Computed values

Calculations on CaO (ISPIN = 1) with r2SCAN+U+rVV10 yield an E_f of -3.31 eV per atom. When CaO (Fm-3m) is measured, the formation enthalpy is -635 kJ/mol (298 K, Kubaschewski thermochemical tables).

Calculations on PbSb2O6-type SrSb₂O₆ (space group No. 162) with DFT (r2SCAN) yield a mean atomic volume of 14.5 Å³ per atom. Experimentally, SrSb2O6 (P-31m) has a volume of 14.35 Å³/atom (294 K, diffraction).

Calculations on NaNbO₂ (space group No. 194) with DFT (r2SCAN) yield a m*_DOS,e of 4.49 mₑ, a hole density-of-states effective mass of 0.76 mₑ, a closest approach in energy of the next band to the lowest conduction band in the vicinity of the CBM of 0.04 eV, an effective electron mass mn* in the direction of lowest mass of 1.23 mₑ, a largest principal value of the conduction-band effective mass tensor of 1.81 mₑ and a magnitude of the exchange splitting of the conduction band edge of 0.00 eV.

Calculations on the (001) surface of TiSCl (space group Pmmn) with r2SCAN+rVV10 yield a work function of 5.55 eV.

With DFT (r2SCAN), we obtain for KNaLaNbO₅ (space group No. 129) an E_f of -2.93 eV per atom.

Calculations on Cu₄Ge (space group No. 87) (wavelength: 633, thickness: 10) with DFT (r2SCAN) yield a minimum plasma energy over polarizations of 7.03 eV, a principal plasma energy ratio ħω_p,mid/ħω_p,max of 1, a spectral reflectance at 633 nm of 64 %, a −ε1/ε2 at 633 nm of 0.70, a L* colour parameter of 82 and an a* of 2.

Calculations on ordered Hf₀.₅Zr₁.₅C (space group No. 164) with DFT (r2SCAN) yield a crystal density of 7.69 g/cm³, an E_compound − E_competing phases of 53 meV/atom, an E_coh per atom of 7.14 eV per atom and a total DOS at the Fermi energy of 0.55 per eV per atom.

Calculations on Pb2Te3 (space group C2/c) with r2SCAN+rVV10 yield a computed bandgap energy of 0.59 eV.

With DD-r2SCANH with spin-orbit coupling, we obtain for CdZn3Se4 (space group P-43m) a computed bandgap energy of 2.40 eV. As measured, CdZn3Se4 (alloy, F-43m) has a band gap of 2.46 eV (film, 15 K, photoluminescence).

With DFT (r2SCAN), we obtain for Zr4CN3 (space group R-3m) (anion: N) a hydrolysis energy (forming NH₃) of -1.68 eV per H₂O.

Calculations on CsK₄CuAs₂ (space group No. 194) with r2SCAN+rVV10 yield a crystal density of 3.08 g/cm³, an E_compound − E_competing phases of 5 meV/atom and an E_coh per atom of 2.30 eV per atom.

Calculations on CaRh₃ (111̄) (space group No. 12) with DFT (r2SCAN) yield a work function of 4.01 eV.

With DFT (r2SCAN), we obtain for Sr₆Pt (space group No. 62) a net spin moment of 0.07 μB per atom.

With DFT (r2SCAN), we obtain for AlSiCN (112̄0) (space group No. 156) a χ (semilocal DFT) of 1.89 eV and a semilocal ionization energy of 5.78 eV.

Calculations on a neutral Ag vacancy in MgAg2Zn (space group Fm-3m) with r2SCAN+rVV10 yield a vacancy-induced change in total magnetic moment of 0.00 Bohr magnetons.

With DFT (r2SCAN), we obtain for Ta₁₁Ga₄ (space group No. 10) a shear modulus μ of 94 GPa and a Young's modulus of elasticity of 241 GPa.